1. SrEu3Mg4 in #123: PET-OMat-S (machine-learned potential) bulk modulus 21 GPa
2. Nb2Rh2TlSb in #122: HSE06 hybrid DFT bulk modulus 174 GPa
3. In2S2Se in #166, fixed Sb2S2Se cell: HSE06+D3 bulk modulus 15 GPa
4. VRuCu2 in #123: DFT (PBEsol) bulk modulus 220 GPa
5. V4WRu in #123: MACE-MPA-0 (machine-learned potential) bulk modulus 266 GPa
6. Ba2Na2Te2Se in C2/m: PET-OMat-S (machine-learned potential) bulk modulus 22 GPa
7. Nb2Ge in #139: PET-MAD-S 1.6 (machine-learned potential) bulk modulus 161 GPa
8. Pd4AuCuSn2 in Pmmm: DFT (PBEsol) bulk modulus 162 GPa
9. Cs2ScAlC4O12 in #2: SevenNet-0 (machine-learned potential) bulk modulus 46 GPa
10. IrC4N2H4Br2 in Cmmm: rVV10 bulk modulus 36 GPa
11. Ti3TaIn2C2 in #156: PET-MAD-S 1.6 (machine-learned potential) bulk modulus 124 GPa
12. Co4PtPdNi2 in Cmmm, at 10 GPa: EAM (force field) bulk modulus 228 GPa
13. Sc4RuPd2Zn in #166: r2SCAN meta-GGA bulk modulus 115 GPa
14. trinickel silicide in #221: MACE-MPA-0 (machine-learned potential) bulk modulus 210 GPa
15. SrPtSn2Ge in I4mm, on the lattice of SrNiSn2Ge: PET-OMat-S (machine-learned potential) bulk modulus 86 GPa
16. ordered Ba0.8Ca0.2O in #87: DFT (PBEsol) bulk modulus 78 GPa
17. Rh2ZnNiBi8 in I4/mmm: DFT (PBEsol) bulk modulus 82 GPa
18. HfNb2N in #129: HSE06 hybrid DFT bulk modulus 212 GPa
19. Ti2SiSbTe2 in P-4m2: HSE06+D3(BJ) bulk modulus 112 GPa
20. La2PdNiPb2 in #187: HSE06 hybrid DFT bulk modulus 70 GPa
21. calcium selenide in #194: PET-OMat-S (machine-learned potential) bulk modulus 46 GPa; vs measured: CaSe (Fm-3m): bulk modulus 51 GPa (equation of state)
22. gallium vanadate in #65: PET-OMat-S (machine-learned potential) bulk modulus 173 GPa
23. Rh7Zn in #225: r2SCAN meta-GGA bulk modulus 259 GPa
24. rhombohedral double perovskite NiLa2MnO6: MACE-MPA-0 (machine-learned potential) bulk modulus 149 GPa